Simulation summary

cubic LaCuO<sub>3</sub>, P = 8 GPa by r2SCAN+SOC -> cell volume per atom 10.9 Å³/atom [observed: LaCuO3 (P4/mmm) at ambient pressure: volume 11.59 Å³/atom (diffraction)]
monoclinic C<sub>18</sub>H<sub>8</sub>S<sub>4</sub> (P2<sub>1</sub>/c) by rVV10 -> electron effective mass m* 2.06 mₑ
AsSF (P21) by rVV10 -> harmonic mean of the directional hole effective masses 1.149 mₑ
hexagonal MgV<sub>2</sub>B<sub>6</sub> (P6/mmm) by DFT (PBEsol) -> elastic stiffness c33 427.8 GPa, elastic stiffness c44 216.4 GPa, Poisson's ratio (Voigt–Reuss–Hill average) 0.138, longitudinal wave velocity of the polycrystalline aggregate 11.30 km s⁻¹, v<sub>t</sub> (polycrystal) 7.321 km s⁻¹, Debye temperature from elastic constants 1192 K
monoclinic BaSr<sub>2</sub>Zn<sub>3</sub>O<sub>6</sub> (C2) by r2SCAN meta-GGA -> electron effective mass m* 0.38 mₑ
La3RuSn (Pm-3m) by r2SCAN meta-GGA -> cell parameter a 5.432 Å, density 6.595 g cm⁻³, nearest-neighbor distance averaged over all atoms 2.941 Å, minimum first-shell distance around Ru 2.716 Å, maximum first-shell Ru–neighbour separation r<sub>max</sub> 2.716 Å
orthorhombic BeCu<sub>2</sub>GeS<sub>4</sub> (Aem2) by TM -> calculated bandgap energy 0.99 eV
rhombohedral Na<sub>5</sub>H<sub>4</sub>F (R-3m), (0001) biaxial strain, ε = +0.5% by vdW-DF -> cell volume per atom 14.3 Å³/atom
trigonal MgZrN<sub>2</sub> (P3m1) by PET-MAD-S 1.6 (machine-learned potential) -> elastic stiffness c44 35.86 GPa, Poisson's ratio (Voigt–Reuss–Hill average) 0.308, longitudinal wave velocity of the polycrystalline aggregate 7.450 km s⁻¹, v<sub>t</sub> (polycrystal) 3.924 km s⁻¹, Debye temperature from elastic constants 559.8 K
orthorhombic URuB<sub>4</sub> (Cmmm) by DFT (PBEsol) -> formation energy per atom -0.55 eV/atom
rhombohedral NiZn<sub>2</sub>Cu<sub>4</sub> (R3m), with the lattice vectors of NiAg<sub>2</sub>Cu<sub>4</sub> by DFT (PBEsol) -> nearest-neighbor distance averaged over all atoms 2.552 Å, average distance from the Zn site to its 12 nearest neighbors 2.699 Å
Mn8Ge (I4/mmm), +1.6% biaxial strain in the (001) plane by HSEsol -> cell volume per atom 10.5 Å³/atom